PBEsol gives Ta2Cr3Mn (#166) a wavenumber of the lowest-lying optical phonon at the Brillouin zone centre (negative if imaginary) of 144.3 1/cm.

MACE-MPA-0 (machine-learned potential) predicts that TaW4 (#166) has an average volume per atom of 16 Å^3/atom.

r2SCAN predicts that BiGaO3 (#26) has an electron effective mass of 0.43 m₀.

PBEsol gives magnesite (MgCO3) (#167) (at p = 5 GPa) a bulk elastic modulus of 137 GPa. In the lab, MgCO3 (calcite-type rhombohedral, R-3c) shows a bulk modulus of 111 GPa (single crystal, single-crystal XRD under pressure).

r2SCAN predicts that SrAlO3 (#221) (remark: without LO-TO splitting) has an ω_max(Γ) of 629 1/cm.

r2SCAN+SOC predicts that Ti2VPd (#131) has a DOS within ~0.2 eV of EF of 0.958 states/eV per atom.

PBEsol predicts that wurtz-stannite AgCd2GaSe4 has a hole effective mass mh* harmonically averaged over directions of 0.151 m₀, a GH of 16.52 GPa, a VRH Young's modulus of 45.07 GPa, a Poisson's ratio (Voigt–Reuss–Hill average) of 0.364 and a polycrystalline P-wave velocity of 3.683 km/s.

HSE12 gives Fr2WOCl5 (I4mm) (+3% biaxial strain in the (001) plane) (remark: doubtful: the average over energy may be far from the value at the Fermi level itself, and can even change the other way) a DOS within ~0.2 eV of EF of 0.530 states/eV per atom.

HSE06 predicts that SrZn2Al2 (#123) has a C33 of 98.62 GPa, a C44 of 58.40 GPa, a Poisson's ratio (Voigt–Reuss–Hill average) of 0.179, a polycrystalline P-wave velocity of 5.236 km/s, a shear sound speed (polycrystalline) of 3.273 km/s and a θD^el of 390.0 K.

r2SCANh+SOC predicts that Sr4Ta2O9 (#176) has an average volume per atom of 16 Å^3/atom.

HSE06 predicts that Cu5Si (#65) has an average volume per atom of 12 Å^3/atom.

LDA predicts that VWSe2Te2 (#156) (remark: doubtful: it includes the strain energy of another functional's geometry) has an E_form of -0.4 eV atom⁻¹.

HISS predicts that NiB (#63) has a DOS within ~0.2 eV of EF of 0.178 states/eV per atom and an average Fermi velocity of 7.505 10⁵ m/s.

PET-OMat-S+D3(BJ) (machine-learned potential) gives InGa5ScSb7 (R3m) an average volume per atom of 30 Å^3/atom.

AK13 predicts that Mg3ZnS4 (I-42m) has a ⟨ε∞⟩ of 3.534, a long-wavelength refractive index n∞ averaged over polarisation directions of 1.880 and a double refraction (ne − no) of 0.001.

HSE06 gives Ta10AgAu (C2/m) a calculated band gap Eg of 0.0 eV.

PBEsol predicts that Pd10CdIn (C2/m) (remark: doubtful: it relaxed to a cell whose proportions differ from the given one's by over 8%) has a polycrystalline P-wave velocity of 4.670 km/s, a shear sound speed (polycrystalline) of 2.185 km/s and a θD^el of 295.8 K.

PBEsol predicts that Fe3Ag3O4 (R-3m) (remark: not the ground state) has a C44 of -2.12 GPa and a largest single-site spin moment (m_max) of 2.958 μB.

r2SCAN gives Cd3Hg2S4Te (#44) (at p = 4 GPa) a lattice constant a of 4.218 Å, a unit-cell edge length b of 4.226 Å, a length of lattice vector c of 28.85 Å, a density of 6.422 g cm⁻³, a mean nearest-neighbour (NN) spacing of 2.533 Å and a shortest S nearest-neighbour distance of 2.503 Å.

LDA gives YSeF (#186) a hole effective mass mh* harmonically averaged over directions of 1.589 m₀.

r2SCAN predicts that Ag4OSe (#99) has an average volume per atom of 21 Å^3/atom.

r2SCAN+SOC gives BaPtPb3 (#107) an average volume per atom of 30 Å^3/atom.

r2SCAN predicts that NiGaP (#216) has a C44 of 41.49 GPa, a Poisson's ratio (Voigt–Reuss–Hill average) of 0.393, a polycrystalline P-wave velocity of 5.271 km/s, a shear sound speed (polycrystalline) of 2.215 km/s and a θD^el of 310.2 K.

PET-OMAD-S (machine-learned potential) predicts that Ag2HgSnTe4 (#121) (remark: without LO-TO splitting) has an ω_max(Γ) of 176 1/cm.

r2SCAN+D3(BJ)-ATM+SOC predicts that RbKAgRhH6 (#156) has an electron effective mass of 0.71 m₀.

PBEsol+D3(BJ) gives Al4N3Sb (Pmm2) a DOS within ~0.2 eV of EF of 0.133 states/eV per atom.

LDA gives TaNbMo2 (#225) an average volume per atom of 16 Å^3/atom.

PET-OMAD-S (machine-learned potential) gives Ti5Rh3 (#229) a GH of 48.65 GPa, a VRH Young's modulus of 133.0 GPa, a C11 of 220.9 GPa, a C12 of 139.4 GPa, a C44 of 54.77 GPa and a Poisson's ratio (Voigt–Reuss–Hill average) of 0.367.

vdW-DF-cx predicts that hcp Fe (remark: without LO-TO splitting) has an ω_max(Γ) of 375 1/cm.

HSE06 predicts that RbAu2PSe4 (I222) has an average volume per atom of 31 Å^3/atom.

TASK gives Li2MgCdP2 (P-4m2) a calculated minimum direct band gap of 2.602 eV.

PBEsol gives CsMg2GaSe4 (#121) a shear sound speed (polycrystalline) of 1.753 km/s and a θD^el of 193.0 K.